First-principles data

crystal	symmetry	experimental value	theory	formation enthalpy [eV atom⁻¹]
Mn2CuZn9	P-1, No. 2	-	r²SCAN	0.0
Ba2Pt6GaSi	R-3m, No. 166	-	r²SCAN	-0.9
C2H6ClCuN7	P21/c	-	r2SCAN+rVV10	0.1
CaNiZnGe2	I-4m2, No. 119	-	r²SCAN	-0.5
terbium oxysulfide (Tb2O2S)	P-3m1, No. 164	formation enthalpy = -1763 kJ/mol (powder, average of compiled experimental values)	r²SCAN	-3.5
UPdSi	Pnma, No. 62	-	r²SCAN	-0.6
ScZrGa3	Cmcm, No. 63	-	r²SCAN	-0.6
ZnIn2	I4/mcm, No. 140	-	r²SCAN	0.0
GdYb(PO4)2	I-4m2	-	r²SCAN	-3.2
BaIr4Bi12	Im-3, No. 204	-	r2SCAN+rVV10	-0.2
Na2EuInSb2	Pmc21, No. 26	-	r2SCAN+rVV10	-0.7
Nb2V3Mn	P63/mmc, No. 194	-	r²SCAN	-0.1